r²SCAN gives Ge2ZrSiO6 (Amm2, #38) a density of 4.699 g/cm³, a mean distance to the nearest neighbour of 1.808 Å, a lattice constant a of 7.051 Å, a lattice constant b of 5.688 Å, a lattice constant c of 6.353 Å and a mean distance from the Si site to its 4 nearest neighbours of 1.645 Å.
LDA predicts that hcp columbium (P6_3/mmc, #194) has a volume of 17.7 Å³ per atom. Experimentally, Nb (Im-3m) has a volume of 18.07 Å³/atom (diffraction).
PBE+U gives the gadolinium cobalt silicide Gd2CoSi3 (P6/mmm, #191) a net moment of 2.38 μB per atom.
HSE06@PBE gives CsH2PO4 (caesium dihydrogen phosphate) (P2_1/m, #11) a computed band gap of 7.19 eV.
PBE+D3(BJ) gives NbS2 (niobium(IV) sulfide) (P-3m1, #164) (at the lattice parameters of PtS2) an elastic constant C13 of 105.3 GPa, an elastic constant C33 of 181.3 GPa, an elastic constant C44 of 85.04 GPa and a Poisson's ratio (Hill average) of 0.308.
SevenNet-l3i5 (machine-learned potential) predicts that the tin zirconium oxide SnZrO3 (Pm-3m, #221) (relaxed from Pmmm) has an energy of formation of -2.26 eV per atom.
GW (G0W0 from PBE) predicts that α-quartz silicon(IV) oxide (under an applied pressure of 1.5 GPa) has a computed band gap of 8.95 eV. Experimentally, SiO2 (quartz, P3121) at ambient pressure has a band gap of 9.0 eV (approximate).
LDA predicts that In3GaN3As (Pm, #6) has a volume of 16.7 Å³ per atom.
WC predicts that titanium(IV) oxide-II (Pbcn, #60) (+1.6% [001] uniaxial strain) has a computed band gap of 2.55 eV. As measured, TiO2 (Pbcn) has an optical gap of 3.18 eV (nanostructure, roughly, taken as an indirect gap, at an unstated temperature, by EELS and diffuse reflectance, on a nanocrystalline powder).
LDA+U predicts that the magnesium zinc oxide MgZn2O3 (Cmc2_1, #36) has a mean electron mass of 0.27 electron masses.
PBE+U gives the hafnium zirconium titanium sulfide Hf2ZrTiS8 (I-4, #82) a computed band gap of 0.92 eV.
HSE06@PBE predicts that SnGe3Si2N8 (Pm, #6) (biaxially strained by +1.6% in the (001) plane, cell otherwise fixed) has a computed band gap of 3.36 eV.
LAK gives the lead tin titanium oxide Pb3SnTi2O9 (Cmmm, #65) (remark: doubtful) a hole mass (harmonic mean over directions) of 0.579 m_e.
PBEsol gives wurtzite gallium mononitride (P6_3mc, #186) a volume of 11.4 Å³ per atom. Experimentally, GaN (P63mc) has a volume of 11.52 Å³/atom (diffraction).
PBEsol gives GdZnPO (R-3m, #166) (-0.5% [1-100] uniaxial strain) a volume of 16.4 Å³ per atom.
PBE predicts that BaCaAl8 (C2/m) has a mean distance from the Ca site to its 16 nearest neighbours of 3.510 Å.
PBEsol gives the iridium molybdenum oxide IrMoO5 (Pmma, #51) (+3.6% shear deformation between [001] and [010]) a density of states within about 0.4 eV of the Fermi level of 0.362 states/eV per atom, an energy relative to the unstrained cell of 3.144 meV/atom and a shear stress of 2.453 GPa.
PBE predicts that the Pd-Ag-Au-Sn compound PdAg3Au2Sn2 (Pm, #6) has an energy of formation of -0.12 eV per atom.
LAK gives InGaNSb (P3m1, #156) a density of states within about 0.2 eV of the Fermi level of 0.236 states/eV per atom.
PBE gives FeGeSi (Ima2, #46) (FM state) a density of states within about 0.4 eV of the Fermi level of 0.491 states/eV per atom, a spin polarisation near the Fermi level of -29.75 % and a largest spin moment on one atom of 1.067 μB.
PBE+D3(BJ) gives the vanadium platinum selenide VPtSe4 (P2/m, #10) a net moment of 0.21 μB per atom.
LDA predicts that the hafnium tin iodide HfSnI8 (P2, #3) (remark: without LO-TO splitting) has a top optical phonon of 186 cm⁻¹.
PBE+D3(BJ) gives Mg3Cd3S5Se (P3m1, #156) a hole mass (harmonic mean over directions) of 0.567 m_e.
PBEsol gives an atomically thin sheet of MoS2 (moly disulfide) (at the lattice parameters of MoSe2) a mean distance to the nearest neighbour of 2.422 Å, a height between the outermost atoms of 3.036 Å and a mean distance from the S site to its 3 nearest neighbours of 2.422 Å.